First-principles data

Crystal & Space group & System & Method & Remark & Result & experimental value \\
\hline
Tm2Te5O13 & P-1 & - & r2SCAN+rVV10 & - & crystal density 6.70 g cm⁻³; energy relative to the most stable decomposition products 3 meV/atom & - \\
CoTaTe$_{2}$ & P2$_{1}$/c, no. 14 & - & optB88-vdW & - & V/N 23 Å³/atom & volume = 22.21 Å³/atom (298 K, diffraction) \\
Zr$_{3}$AsTe$_{3}$ & P2$_{1}$/m, no. 11 & - & r2SCAN & - & bulk modulus K 56 GPa & - \\
La$_{3}$CuSn$_{2}$ & Pnma, no. 62 & (101) surface & r2SCAN+rVV10 & - & surface energy σ 0.9 J/m2 & - \\
NaHSO4·H2O & Cc & - & r2SCAN+rVV10 & - & bulk modulus K 32 GPa & - \\
orthorhombic BaSi2 & Pnma & - & HSE06 & - & calculated direct band gap 1.34 eV; calculated band gap with SOC 1.22 eV & band gap = 1.3 eV (orthorhombic, BaSi2 type, 300 K, indirect; one of two listed values); BaSi2 (Pnma): smallest direct gap = 1.39 eV (film, 500 nm, 295 K, direct absorption edge from photocurrent spectrum) \\
Cu$_{2}$CdSiTeS$_{3}$ & Cm, no. 8 & - & HSE06 & - & calculated direct band gap 1.84 eV; calculated band gap with SOC 1.72 eV; crystal density 4.76 g cm⁻³; energy relative to the most stable decomposition products 47 meV/atom & - \\
YMoN3 & C2/c & - & QSGW with the vertex & - & quasiparticle band gap from QSGW including vertex corrections 3.40 eV; smallest direct gap in vertex-corrected quasiparticle self-consistent GW 3.58 eV & - \\
TbGa$_{3}$ & P6$_{3}$/mmc, no. 194 & - & r2SCAN & - & ΔE$_{f}$ -0.6 eV/atom & - \\
rhombohedral CuTi$_{2}$S$_{4}$ & - & - & r2SCAN & the magnetic order is undecided & magnetic moment 0.1 Bohr magnetons per atom & - \\
Sr$_{2}$Si$_{5}$N$_{8}$ & Cc, no. 9 & - & r2SCAN & - & V/N 12 Å³/atom & - \\
CsCl-type NiAl & - & - & r2SCAN & - & mean surface energy of the equilibrium morphology 1.778 J/m2; flatness of the Wulff construction 1; elongation of the Wulff polyhedron 1; equilibrium morphology sphericity 0.91; ΔE$_{f}$ (5 nm particle) -0.503 eV/atom & - \\
cubic Ag$_{2}$O & - & - & r2SCAN+rVV10 & - & V/N 18 Å³/atom & volume = 17.98 Å³/atom (diffraction) \\
Ca$_{8}$Cr$_{7}$SbF$_{40}$ & P$\bar{1}$, no. 2 & - & r2SCAN+U & - & shear modulus 31 GPa; Young's modulus of elasticity 78 GPa & - \\
Ti$_{3}$N$_{2}$ & C2/m, no. 12 & neutral N vacancy defect, N-rich & r2SCAN & - & formation energy 4.1 eV & - \\
CaLaPd & Cmcm, no. 63 & - & HSE06 & - & calculated band-gap energy 0.0 eV & - \\
GeAs$_{2}$Se$_{4}$ & R$\bar{3}$m, no. 166 & Na-on-Ge substitution & a hydrogen-like model (on r2SCAN+rVV10's band mass) & a hydrogen-like estimate & acceptor charge transition level referenced to the VBM 0.00 eV; min(E$_{T}$ − E$_{V}$, E$_{C}$ − E$_{T}$) for the deepest defect level 0.00 eV & - \\
CuMg$_{7}$Hg$_{8}$O$_{16}$ & C2/m, no. 12 & - & r2SCANh & - & calculated band-gap energy 2.0 eV & - \\
Hf8Sn7GeO32 & Fmmm & - & r2SCANh & - & magnetic moment 0.0 Bohr magnetons per atom & - \\
SbSe & P-3m1 & - & r2SCAN+rVV10 & - & magnetic moment 0.0 Bohr magnetons per atom & - \\
BaMn(AsO4)2 & C2/m & - & r2SCAN+U & - & ΔE$_{f}$ -2.0 eV/atom & - \\
CdAlSbTe & R3m & - & r2SCAN+rVV10 & - & crystal density 5.10 g cm⁻³; cohesive energy E$_{c}$ 2.95 eV/atom & - \\
Ba$_{2}$AlGe$_{2}$ & C2/m, no. 12 & - & PBEsol & - & shear modulus 23 GPa; Young's modulus of elasticity 55 GPa & - \\
CoZnSb2 & P-3m1 & (11-20) surface, no spin & r2SCAN & - & WF 4.6 eV & - \\
W7Mo24Ge & Fm-3m & - & r2SCAN & - & shear modulus 128 GPa; Young's modulus of elasticity 333 GPa & - \\
CuSbTe & C2/m, no. 12 & (100) surface & r2SCAN+rVV10 & - & WF 4.0 eV & - \\
Mg$_{2}$PN$_{3}$ & Cmc2$_{1}$, no. 36 & Li-on-Mg substitution & derived from HSE06, and from the study of a defect (r2SCAN, against HSE06's band edges, with one trapped carrier's self-interaction removed) & - & depth of the dopant acceptor level from the nearest band edge 0.63 eV & - \\
Y3Ge4 & Cmcm & - & r2SCAN & - & mean surface energy of the equilibrium morphology 1.03 J/m2; area fraction of the dominant facet family in the Wulff shape 23 %; flatness of the Wulff construction 1.047; elongation of the Wulff polyhedron 1.04; equilibrium morphology sphericity 0.95; ΔE$_{f}$ (5 nm particle) -0.689 eV/atom & - \\
α-Sr$_{2}$VO$_{4}$ & - & - & r2SCANh & - & calculated direct band gap 1.81 eV; crystal density 5.20 g cm⁻³; energy relative to the most stable decomposition products -18 meV/atom & Sr2VO4 (I4/mmm): band gap = 0.2 eV (film, optical conductivity) \\
Mg$_{2}$CuAl & Cmcm, no. 63 & - & r2SCAN & - & crystal density 3.35 g cm⁻³; energy relative to the most stable decomposition products 58 meV/atom; cohesive energy E$_{c}$ 2.83 eV/atom; density of states at the Fermi energy 0.26 per eV per atom & - \\
HfPd & Pm-3m & - & LDA & - & calculated band-gap energy 0.0 eV & - \\
Ba$_{24}$AlV$_{7}$O$_{40}$ & I$\bar{4}$m2, no. 119 & - & r2SCAN+U & the magnetic order is undecided & largest atom-resolved magnetic moment 0.72 μ_B; saturation magnetization 0.02 T; E(lowest non-FM order) − E(FM) 0.0 meV per magnetic atom & - \\